First-principles data

In the lab, LaTaO4 (monoclinic P21/c) shows a static permittivity of 21.2 (ceramic, 300 K, infrared reflectivity fit).
Task: estimate the DFT-HSE06 result for LaTaO4 in P2/c.
Answer: static dielectric constant 16